cubic TaTi3 (Fm-3m, #225) by r2SCAN → net spin moment 0.35 μB/atom
trigonal HgCdSTe (P3m1, #156), (11-20) facet, 8.7 Å thick by HSE06 → calculated minimum direct energy gap 1.883 eV
orthorhombic Au2O3 (gold(III) oxide) (Fdd2, #43), (010) facet, 6.4 Å thick by r2SCAN → CBM depth below vacuum 6.36 eV
B1 yttrium nitride, (001) facet, 7.3 Å thick by HSE06@PBE → calculated minimum direct energy gap 1.488 eV; vs measured: bulk YN (Fm-3m): smallest direct gap = 1.45 eV (powder, optical absorption edge)